Computed values

Formula & Space group & Case & Functional & Computed E$_{g}$^dir [eV] & expt. \\
\hline
monoclinic AlNbO4 & C2/m & - & LDA & 3.701 & - \\
monoclinic Ga1 N8 Sc6 Y1 & Pm, #6 & - & HSE & 1.105 & - \\
zinc-blende CdS & F-43m & -0.75% biaxial strain in the (110) plane & GW (G₀W₀@PBE) & 1.923 & unstrained CdS (sphalerite, F-43m): band gap = 2.42 eV (298 K) \\
tetragonal Cd2 S1 Se1 & P$\bar{4}$m2, #115 & biaxially strained by +1.5% in the (001) plane & GW (G₀W₀@LDA) & 1.338 & - \\
orthorhombic tridymite (SiO2) & C2221 & +1.5% biaxial strain in the (001) plane, other dimensions held & revPBE & 6.434 & unstrained SiO2 (P42/mnm): optical gap = 8.75 eV (single crystal, 290 K, optical absorption threshold) \\
tetragonal Cs1 La1 O6 Sn2 & I$\bar{4}$2m, #121 & - & GGA-PBEsol & 1.034 & - \\
BiAlO3 & R3m & +1.5% uniaxial strain along [11-20] & GGA-PBE & 2.950 & - \\
indium monophosphide & - & biaxially strained by +2% in the (001) plane & GW (G₀W₀@PBEsol) & 0.931 & unstrained InP (cubic (-43m), F-43m): band gap = 1.35 eV \\